According to DFT-PBEsol, CrCoPt2 (P4/mmm) (+3% biaxial strain in the (001) plane) (remark: doubtful) has a strain normal to the (001) plane of -2.730 %. At the MACE-MPA-0 (machine-learned potential) level, tetragonal Ga$_2$InY$_2$As$_5$ (I4mm) (remark: without LO-TO splitting) shows a highest zone-center phonon frequency of 210 cm⁻¹. According to r2SCAN+D3(BJ), monoclinic C$_6$N$_6$O$_3$ (P2$_1$) (+2.25% biaxial strain in the (001) plane, other dimensions held) has an energy relative to the unstrained cell of 0.870 meV/atom and a mean in-plane stress, positive in tension of 0.470 GPa. At the vdW-DF-cx level, orthorhombic CuPbO$_2$ (Cmmm) shows a density of states within about 0.2 eV of the Fermi level of 0.411 states/eV per atom. According to EAM (force field), L12 Pt3Ag (Pm-3m) (+0.75% uniaxial strain along [111]) has a volume of 15 Å³ per atom. Experiment gives unstrained Pt3Ag (Pm-3m) a volume of 14.83 Å³/atom (diffraction). According to DFT-PBEsol, cubic Ti$_3$Sb (-1.6% biaxial strain in the (001) plane) has a volume of 17 Å³ per atom. Measurements on unstrained Ti3Sb (Pm-3n) find a volume of 17.76 Å³/atom (diffraction). According to DFT (r2SCAN), rhombohedral Ir$_2$Ca$_3$O$_6$ (R$\bar{3}$c) has a formation energy of -2.0 eV per atom. At the SCAN level, tetragonal PtZrGe$_2$ (P4/nmm) shows a formation energy of -0.8 eV per atom. According to DFT-PBEsol, Cr3GaHfSe8 (R3m) (spins parallel) has a lattice constant a of 7.356 Å, a lattice constant c of 17.92 Å, a density of 6.145 g/cm³ and a mean distance to the nearest neighbour of 2.463 Å. At the DFT (r2SCAN) level, rhombohedral NbBi$_2$LiO$_6$ (R3) (remark: doubtful) shows a hole mass (harmonic mean over directions) of 2.271 m_e. At the DFT-PBEsol level, trigonal Cd$_6$Mg$_2$S$_7$Se (P3m1) shows a volume of 25 Å³ per atom. According to DFT (LDA), Ti4MoSi3 (Cmmm) (remark: doubtful: it includes the strain energy of another functional's geometry) has a formation energy of -0.6 eV per atom. According to DFT-PBEsol, orthorhombic PbCsIBr$_2$ (Cmc2$_1$) has a mean electron effective mass of 0.52 electron masses. According to DD-RSH-CAM+SOC, monoclinic C$_{28}$H$_{32}$CdO$_9$ (C2) (at 1.5 GPa) has a theoretical band gap of 5.1 eV. According to PBEsol+DMFT, trigonal SnTiMoS$_6$ (P3m1) has a largest lasting moment of a d shell in the paramagnet of 0.254 μB, a largest instantaneous moment of a d shell of 1.857 μB and a mass enhancement of the quasiparticles of 1.250. According to DFT-PBEsol, tetragonal SnBa$_6$SiO$_2$ (P4/mmm) (remark: without LO-TO splitting) has a highest zone-center phonon frequency of 305 cm⁻¹. According to PET-OMAD-S (machine-learned potential), trigonal Re$_7$V$_2$ (P$\bar{3}$m1) (-2.4% biaxial strain in the (0001) plane) has an energy relative to the unstrained cell of 26.80 meV/atom and a mean in-plane stress, positive in tension of -12.80 GPa. According to rVV10, tetragonal GaRh$_5$As (P4/mmm) has a volume of 15 Å³ per atom. At the DFT-PBEsol level, FeSi2 (Cmce) shows a mean electron effective mass of 5.36 electron masses. According to DFT-PBEsol, cubic Mo$_2$Ti (Fd$\bar{3}$m) has a lowest optical phonon at the zone centre (negative if imaginary) of 157.8 cm⁻¹. At the DFT-PBEsol level, trigonal Pd$_2$ScCaAs$_2$ (P$\bar{3}$m1) (on the lattice of CaLaPd2As2) shows a mean distance to the nearest neighbour of 2.703 Å and a mean distance from the Sc site to its 12 nearest neighbours of 3.048 Å. According to DFT-PBEsol, monoclinic Ti$_2$AgLi$_3$Cs$_4$Te$_8$ (C2) (-2% biaxial strain in the (001) plane) has a mean electron effective mass of 1.38 electron masses. According to DFT-PBEsol, tetragonal SnAlAuSe$_4$ (I$\bar{4}$) has an onset of strong absorption (10 per μm) of 1.289 eV, a reflectance at 589 nm of 27.93 %, a refractive index at 589 nm of 3.140, an extinction coefficient at 589 nm of 0.536, a refractive index at 193 nm of 1.906 and an extinction coefficient at 193 nm of 1.980. At the WC level, Ag2ZnSiSSe3 (Cm) shows a mean electron effective mass of 0.10 electron masses.